| Formula | Space group | Case | Method | Remark | Result | experiment |
|---|---|---|---|---|---|---|
| HfTe5 | Cmcm | - | B1WC | - | calculated band gap 0.30 eV | band gap = 0.03 eV (single crystal, Arrhenius fit of resistivity) |
| TlY2CsS4 | P-6m2 | - | HSE | - | calculated minimum direct band gap 3.501 eV | - |
| Y6Co4AgAu | I4/mmm | - | HSE | - | magnetic moment per atom 0.27 μB per atom | - |
| Pb3HgSe2Te2 | Cmmm | - | MACE-MPA-0 (machine-learned potential) | - | bulk modulus K 37 GPa | - |
| Ga2Au2CaSr | P-3m1 | under uniaxial strain of -3% in the [0001] direction | GGA-PBEsol | doubtful: the k-mesh, or the interpolation on it, may be too coarse | near-Fermi-level density of states (DOS, window half-width ≈ 0.2 eV) 0.533 states/eV per atom | - |
| Mg2Cd5Te7 | R3m | under uniaxial strain of -1.6% in the [0001] direction | HSE | - | calculated band gap 1.85 eV | - |
| SrLa2PbO6 | R-3 | - | HSE | - | E_form -2.61 eV/atom | - |
| NiPd2Si4 | C2/m | under uniaxial strain of -1.6% in the [100] direction | PBEsol+DMFT | - | maximum dynamically screened moment of a d shell in the paramagnetic state 0.000 Bohr magnetons; maximum instantaneous local moment of a d shell 0.970 Bohr magnetons; quasiparticle mass renormalisation 1.040 | - |